FNa2RbTe (No. 123) / DD-r²SCANH / calculated electronic band gap 3.21 eV
δ-NOTa, -4.5% biaxial strain in the (001) plane / LC-ωPBE / mean atomic volume 12.5 Å³ per atom [experiment: unstrained NOTa (P21/c): volume 10.66 Å³/atom (diffraction)]
Ag2In2SSe3 (C2) / r2SCAN meta-GGA / hole effective mass (harmonic mean over directions) 0.212 m_0
MgSc2O4 (R3m) / LDA (VWN) / calculated electronic band gap 3.95 eV
MnAu2Ga (Fm-3m), on the lattice of MnCu2Ga / rSCAN / magnetization M 0.94 μB per atom
CoRh3Se8 (No. 166) / rVV10 / E_form -0.27 eV per atom
Ag2Bi2Na3Rb (No. 6) / LC-ωPBE / calculated electronic band gap 4.43 eV
O4Pb2V (No. 139), on the lattice of Ba2VO4 / r²SCAN+rVV10 / magnetization M 0.14 μB per atom
Hf6NiGa2 (P-62m) / BEEF-vdW / E_form -0.37 eV per atom
tetragonal GeS2 (No. 122) / rev-vdW-DF2 / E_form -0.41 eV per atom [experiment: GeS2 (phase not stated): formation enthalpy -125.4 kJ/mol (298 K)]
B2Mn2Rh (No. 65) / vdW-DF-cx / magnetization M 1.11 μB per atom
CGe5 (No. 187) / DFT (PBEsol) (remark: without LO-TO splitting) / maximum zone-center phonon frequency (no LO-TO splitting) 613 cm^-1
CuNbZn (No. 187), on the lattice of NbIrZn / r2SCAN meta-GGA / mean NN distance 2.602 Å / ⟨dNN⟩ (Cu site, 11-fold coordination) 2.756 Å
ZrNbAl4 (F-43m), +1% biaxial strain in the (001) plane / MS0 / mean atomic volume 16.9 Å³ per atom
HfIn4Ta (No. 123), +2% biaxial strain in the (001) plane / HISS+SOC / mean atomic volume 22.8 Å³ per atom
InOScYb2 (No. 123) / HSE06 hybrid DFT (remark: without LO-TO splitting) / maximum zone-center phonon frequency (no LO-TO splitting) 344 cm^-1
InGa3P2As2 (R3m) / HISS / calculated electronic band gap 1.46 eV
HgLi4N2 (No. 166) / DFT (PBEsol) (remark: without LO-TO splitting) / maximum zone-center phonon frequency (no LO-TO splitting) 645 cm^-1
SnSb2Te4 (R-3m) / r²SCAN+rVV10 / mean atomic volume 32.6 Å³ per atom [experiment: volume 31.94 Å³/atom (diffraction)]
Al3Co2Cu (No. 123) / HISS / K0 171 GPa
MnIn2 (P4/mmm) / rSCAN / density of electronic states g(E) within roughly 0.2 eV on either side of the Fermi level 0.510 states/eV per atom / mean magnitude of the group velocity on the Fermi surface 6.848 10⁵ m/s / spin polarization near the Fermi level -20.18 % / highest spin magnetic moment among all atomic sites 3.547 μB
SnSiO4 (Cmmm), -3% biaxial strain in the (001) plane / r2SCAN meta-GGA / E(ε) − E(0) 28.44 meV per atom / ⟨σ∥⟩ (tension positive) -15.64 GPa
Sr2Y (No. 166) / OFR2 / calculated electronic band gap 0.00 eV
CrGaO8V2 (No. 12) / r2SCAN meta-GGA / mean atomic volume 11.5 Å³ per atom
ZrNbN2 (P4/mmm), +3.38% shear strain between [110] and [001] / WC / density of electronic states g(E) within roughly 0.2 eV on either side of the Fermi level 0.453 states/eV per atom / mean magnitude of the group velocity on the Fermi surface 8.177 10⁵ m/s
Pd2Ti (No. 139) / WC / density of electronic states g(E) within roughly 0.2 eV on either side of the Fermi level 0.708 states/eV per atom / mean magnitude of the group velocity on the Fermi surface 3.131 10⁵ m/s
Ir3O8Ti (No. 148) / PET-MAD-S 1.6 (machine-learned potential) / stiffness matrix element C44 150.0 GPa / Poisson's ratio (Voigt–Reuss–Hill average) 0.263 / longitudinal acoustic velocity (polycrystalline average) 6.661 km/s / shear sound speed (polycrystalline) 3.775 km/s / θD from the mean sound velocity 586.1 K
Cl4CsGeRb (No. 107), -1% uniaxial strain along [110] / HSE06 hybrid DFT / calculated electronic band gap 2.28 eV
FrI2K (No. 166), +1.5% biaxial strain in the (0001) plane / r2SCAN meta-GGA / low-frequency dielectric constant 5.4
AsCd3HgP3Sb4 (No. 8) / HSE06 hybrid DFT / calculated electronic band gap 0.00 eV
Ge5La (No. 71) / r2SCAN meta-GGA / maximum first-shell bond length around lanthanum 3.523 Å
YPt (Cmcm) / SevenNet-l3i5 (machine-learned potential) / mean atomic volume 22.5 Å³ per atom